Computed values

Formula	Space group	Case	Method	Remark	Result	expt.
L10 FeNi	P4/mmm	-	PET-OMat-S (machine-learned potential)	-	atomic volume 11 Å3/atom	volume = 11.49 Å³/atom (diffraction)
Nb1 S4 Te4 W3	P3m1	-1.2% biaxial strain in the (0001) plane	r2SCAN+D3(BJ)	-	lattice parameter a 3.342 Å; c 26.35 Å; density 8.361 g/cc; ⟨d_NN⟩ 2.528 Å; minimum first-shell coordination distance d_min of W 2.424 Å; maximum first-shell W–neighbour separation r_max 2.711 Å	-
In1 La2 Ru6 Si3	Pmm2	+3% uniaxial strain along [001]	SCAN	-	density of electronic states g(E) within roughly 0.4 eV on either side of the Fermi level 0.738 states/eV per atom	-
Co1 Mn2 Ni1	P2/m	-	GGA-PBEsol	-	calculated bandgap 0.0 eV	-
Ni1 Sn1 Zr1	P-62m	-	SevenNet-0 (machine-learned potential)	without LO-TO splitting	highest phonon wavenumber at q = 0 (without LO–TO splitting) 195 cm⁻¹	-
Al1 Ga1 N1 Sb1	P3m1	-	GGA-PBEsol	-	density of electronic states g(E) within roughly 0.2 eV on either side of the Fermi level 0.370 states/eV per atom; average electron speed at the Fermi level 6.073 10⁵ m/s	-
Sn1 Te4 V1	P2/m	-	r²SCAN	doubtful: it includes the strain energy of another functional's geometry	heat of formation -0.2 eV atom⁻¹	-
Ge1 S1 Se1	P3m1	-	PBE+D3	without LO-TO splitting	highest phonon wavenumber at q = 0 (without LO–TO splitting) 350 cm⁻¹	-
ZrNbTi2O8	C222	-	SevenNet-l3i5 (machine-learned potential)	-	atomic volume 13 Å3/atom	-
CrI3	-	sheet, +3% biaxial strain in its plane	MACE-MPA-0 (machine-learned potential)	-	strain energy 8.986 meV per atom; mean normal membrane stress (tension positive) 0.834 N/m	-
Nb1 S7 Se1 W3	Pm	+0.75% uniaxial strain along [010]	GFN1-xTB (tight binding)	-	density of electronic states g(E) within roughly 0.4 eV on either side of the Fermi level 0.327 states/eV per atom; strain energy 0.534 meV per atom; axial stress under uniaxial loading (tensile positive) 1.189 GPa	-
Al1 O3 Sc1	R-3c	at 10 GPa	r²SCAN	-	calculated bandgap 4.6 eV	-
CsCu2Br3	Cmcm	-2.4% biaxial strain in the (001) plane	GGA-PBE	-	lowest zone-center optical phonon frequency (negative if imaginary) -30.09 cm⁻¹; orientationally averaged electronic relative permittivity ε_r,∞ 3.586; zero-frequency electronic refractive index (directional average) 1.894	-
Cu2 Se1	Pn-3m	-	LDA	-	lattice parameter a 5.091 Å; density 5.185 g/cc; ⟨d_NN⟩ 2.205 Å	Cu2 Se1 (phase not stated): density = 6.75 g/cm³ (303 K)
ordered Sn0.5Ge0.25Si0.25O2	Cmmm	+0.75% uniaxial strain along [010]	SevenNet-l3i5+D3(BJ) (machine-learned potential)	-	atomic volume 11 Å3/atom	-
Fe3 Ni1 Pd1 Pt1	P4mm	on the lattice of Fe3CoPtNi	GGA-PBEsol	-	⟨d_NN⟩ 2.433 Å; average Pd-site bond length (14 nearest neighbors) 2.691 Å	-
Na3BiO4	Cmmm	-1.6% biaxial strain in the (001) plane	HSE06@PBE	-	calculated minimum direct band gap 2.501 eV	unstrained Na3BiO4 (monoclinic, P2/c): band gap = 2.61 eV (powder)
ordered Hg0.5Zn0.5Te	R3m	+1.5% shear strain between [1-100] and [0001]	Stillinger-Weber (force field)	-	strain energy 0.306 meV per atom; shear stress 0.213 GPa	-
ordered W0.5Mo0.5S2	P-3m1	-3% biaxial strain in the (0001) plane, other dimensions held	GFN1-xTB (tight binding)	-	calculated bandgap 1.1 eV	unstrained W0.5Mo0.5S2 (alloy, P63/mmc): band gap = 1.4 eV (photoluminescence at ambient conditions)
BP	R-3m	-	SCAN	-	calculated bandgap 1.1 eV	BP (adamantine, F-43m): band gap = 2.0 eV (300 K)
In3 P1 Sb2	Imm2	-0.75% uniaxial strain along [100]	revPBE	-	strain energy 0.471 meV per atom; axial stress under uniaxial loading (tensile positive) -0.454 GPa	-
ordered PtS0.5Se1.5	P21/m	-	PBE+D3(BJ)	-	lattice parameter a 4.821 Å; unit-cell parameter b 7.434 Å; c 6.446 Å; density 9.475 g/cc; ⟨d_NN⟩ 2.461 Å; β angle of the conventional unit cell 90.02 deg	-
ordered Hg0.5Zn0.5S	R3m	on the lattice of CdZnS2	GGA-PBE	-	C33 112.6 GPa; C44 19.43 GPa; Poisson's ratio (Hill) 0.347; aggregate compressional wave velocity V_P 3.902 km s⁻¹; polycrystalline transverse sound velocity 1.889 km s⁻¹; Debye temperature from elastic constants 221.6 K	-
PtCu5	C2/m	-	vdW-DF	-	atomic volume 13 Å3/atom	-